Simulation summary

Formula	Symmetry	Method	Remark	Result	expt.
monoclinic Sm4N2S3	C2/m	r2SCAN+rVV10	-	formation energy per atom -2.20 eV atom⁻¹	-
monoclinic CsFeF3	Cm	DFT (r2SCAN)	-	largest site-resolved magnetic moment 3.47 Bohr magnetons; Js 0.00 T	CsFeF3 (6H, P63/mmc): saturation moment per atom 0.262 μB
monoclinic NaLa2SbO6	P21/c	DFT (PBE)	-	ρ 6.01 g/cm³; energy above the lowest-energy combination of other phases -4 meV/atom; cohesive energy of the solid 5.65 eV atom⁻¹	-
cubic Na3Pt4Ge4	I-43m	DFT (r2SCAN)	-	V/N 20.2 A^3/atom	-
Li8Cu3Sb4	P-43m	DFT (r2SCAN)	-	calculated E_gap 0.00 eV	-
Na2CdTiS4	P2/c	r2SCAN+rVV10	-	net magnetization 0.00 μB/atom	-
tetragonal Cu3O2	I-42d	DFT (r2SCAN)	-	formation energy per atom -0.42 eV atom⁻¹	-
Zn2GaGe2As5	C2	DFT (r2SCAN)	-	formation energy per atom -0.26 eV atom⁻¹	-
triclinic Ba2V3HP6O22	P-1	r2SCAN+U	the magnetic order is undecided	net magnetization 0.18 μB/atom	-
orthorhombic MnO2	Pmmn	DFT (PBE)	-	largest site-resolved magnetic moment 2.06 Bohr magnetons; Js 0.00 T; energy change from FM to the most stable non-FM ordering -109 meV per magnetic atom	MnO2 (rutile, P42/mnm): ordered moment 2.34 μB (for Mn, neutron scattering)
famatinite (Cu3SbS4)	-	hybrid DFT (HSE06)	-	calculated minimum direct band gap 0.83 eV; calculated E_gap with SO coupling 0.81 eV; ρ 4.64 g/cm³	band gap 0.74 eV (famatinite, 298 K), density 4.687 g/cm³ (famatinite, 299 K, X-ray density)
cubic AcPtBi	F-43m	r2SCAN+rVV10	-	net magnetization 0.00 μB/atom	-